DFT results

LDA run on Nb4Al2CN (P-3m1) (remark: doubtful: it includes the strain energy of another functional's geometry) finished: formation energy = -0.75 eV per atom
r²SCAN run on AgCu4 (P4/mmm) finished: formation energy = 0.07 eV per atom
SevenNet-l3i5 (machine-learned potential) run on SrPb2SnO (P4/mmm) finished: formation energy = -0.79 eV per atom
SevenNet-0 (machine-learned potential) run on trigonal K2GeF6 finished: formation energy = -2.73 eV per atom; vs experimental value: formation enthalpy -2603 kJ/mol (at 298 K, by solution calorimetry)
SevenNet-0 (machine-learned potential) run on MnMgRbCl6 (C2, No. 5) (remark: doubtful) finished: formation energy = -1.61 eV per atom
r²SCAN run on In8AuAg3 (Ibam, No. 72) finished: formation energy = -0.08 eV per atom
MS0 run on Hg3Pb3SeS5 (Cm, No. 8) (remark: doubtful: it includes the strain energy of another functional's geometry) finished: formation energy = -0.25 eV per atom
PBEsol run on Hf5Bi4 (I4/m) finished: formation energy = -0.20 eV per atom
HSE06 run on TaLaN2O (Fmmm, No. 69) finished: formation energy = -2.09 eV per atom
HSE06 run on Bi5InMg6 (P-1, No. 2) (remark: doubtful: it includes the strain energy of another functional's geometry) finished: formation energy = -0.16 eV per atom
r²SCAN run on HfCo2P2 (P-3m1) finished: formation energy = -0.87 eV per atom
MACE-MPA-0 (machine-learned potential) run on Pb2TeO5 (C2/m, No. 12) finished: formation energy = -1.21 eV per atom
BLYP run on Sn2V (P6_222, No. 180) (remark: doubtful: it includes the strain energy of another functional's geometry) finished: formation energy = 0.46 eV per atom
BLYP run on Zr6RuInSi (P-6) finished: formation energy = -0.41 eV per atom
HSE06 run on Ir2TiScLa (I-4m2, No. 119) (remark: doubtful: it includes the strain energy of another functional's geometry) finished: formation energy = -0.87 eV per atom
BEEF-vdW run on Sn2Hf2S5Se3 (Pm, No. 6) finished: formation energy = -0.94 eV per atom
PBEsol+D3(BJ) run on GeSeTe (C2/m, No. 12) (remark: doubtful: it includes the strain energy of another functional's geometry) finished: formation energy = -0.03 eV per atom
HSE06+D3(BJ) run on Al2TeSeS3 (Cm, No. 8) finished: formation energy = -0.68 eV per atom
OFR2 run on RhTiAs (P-62m, No. 189) (remark: doubtful: it includes the strain energy of another functional's geometry) finished: formation energy = -0.86 eV per atom
LDA run on ZnBeSe2 (Pmn2_1, No. 31) (remark: doubtful: it includes the strain energy of another functional's geometry) finished: formation energy = -0.72 eV per atom
PBEsol run on Hf8C2N3 (C2/m, No. 12) finished: formation energy = -1.19 eV per atom
PBEsol run on Y2CuAs2 (P63/mmc) finished: formation energy = -1.23 eV per atom
LDA run on GaMgPd4Y6 (I4/mmm, No. 139) finished: formation energy = -0.73 eV per atom
r²SCAN run on Zn8InMg3Ca2 (P-4m2, No. 115) finished: formation energy = -0.20 eV per atom